Calculated properties

[GGA-PBEsol] Co2Au3In2Bi in Pmm2, at 8 GPa: near-Fermi-level density of states (DOS, window half-width ≈ 0.2 eV) = 0.885 states/eV per atom, spin polarisation near the Fermi level = -52.88 %, highest spin magnetic moment among all atomic sites = 1.250 μ_B
[HSE] Y2PdZn in P4/mmm, tetragonal: near-Fermi-level density of states (DOS, window half-width ≈ 0.2 eV) = 0.489 states/eV per atom, average Fermi velocity = 5.465 10⁵ m/s, G_VRH = 35.40 GPa, polycrystalline Young's modulus (Hill) = 91.81 GPa, single-crystal elastic constant C11 = 128.4 GPa, single-crystal elastic constant C12 = 51.15 GPa
[LDA] B2 FeAl, under uniaxial strain of -2% in the [110] direction: near-Fermi-level density of states (DOS, window half-width ≈ 0.2 eV) = 1.146 states/eV per atom, average Fermi velocity = 3.108 10⁵ m/s, spin polarisation near the Fermi level = -61.87 %, highest spin magnetic moment among all atomic sites = 0.637 μ_B [measured: unstrained FeAl (Pm-3m): ordered moment = 0 μB (for Fe)]
[BLYP] V5Fe in Cmmm: near-Fermi-level density of states (DOS, window half-width ≈ 0.2 eV) = 1.016 states/eV per atom
[HSE] MnTaSe3 in P21/m, monoclinic: near-Fermi-level density of states (DOS, window half-width ≈ 0.2 eV) = 0.468 states/eV per atom, highest spin magnetic moment among all atomic sites = 4.128 μ_B
[GGA-PBEsol] Mn2N in P63/mmc, hexagonal: near-Fermi-level density of states (DOS, window half-width ≈ 0.2 eV) = 0.853 states/eV per atom, G_VRH = 206.1 GPa, polycrystalline Young's modulus (Hill) = 517.5 GPa, single-crystal elastic constant C11 = 623.3 GPa, single-crystal elastic constant C12 = 175.8 GPa, single-crystal elastic constant C13 = 216.0 GPa
[GGA-PBEsol] Ti6IrPt in Pm-3, cubic: near-Fermi-level density of states (DOS, window half-width ≈ 0.2 eV) = 1.289 states/eV per atom
[GGA-PBEsol] CrCo3 in I4/mmm, tetragonal, +1% (001) biaxial strain (remark: doubtful): near-Fermi-level density of states (DOS, window half-width ≈ 0.2 eV) = 1.237 states/eV per atom, average Fermi velocity = 2.447 10⁵ m/s, spin polarisation near the Fermi level = -25.97 %, highest spin magnetic moment among all atomic sites = 1.011 μ_B, E_strain = 2.318 meV atom⁻¹, mean in-plane normal stress in the tension-positive convention = 3.590 GPa
[GGA-PBEsol] Mn3Pt in Pm-3m, cubic (remark: not the ground state): near-Fermi-level density of states (DOS, window half-width ≈ 0.2 eV) = 1.208 states/eV per atom, average Fermi velocity = 3.544 10⁵ m/s, spin polarisation near the Fermi level = 15.45 %, highest spin magnetic moment among all atomic sites = 0.514 μ_B [measured: ordered moment = 3 μB (for Mn, give or take 0.3, at 77 K, by neutron diffraction, on a powder)]
[rVV10] Al3BN2Sb2 in Pm, monoclinic: near-Fermi-level density of states (DOS, window half-width ≈ 0.2 eV) = 0.262 states/eV per atom
[vdW-DF-cx] Pb2Sn2MgS5 in R3m, rhombohedral: near-Fermi-level density of states (DOS, window half-width ≈ 0.2 eV) = 0.018 states/eV per atom
[r²SCAN] LaNi4Si in Cmmm, on the lattice of LaNi4Co: near-Fermi-level density of states (DOS, window half-width ≈ 0.2 eV) = 0.601 states/eV per atom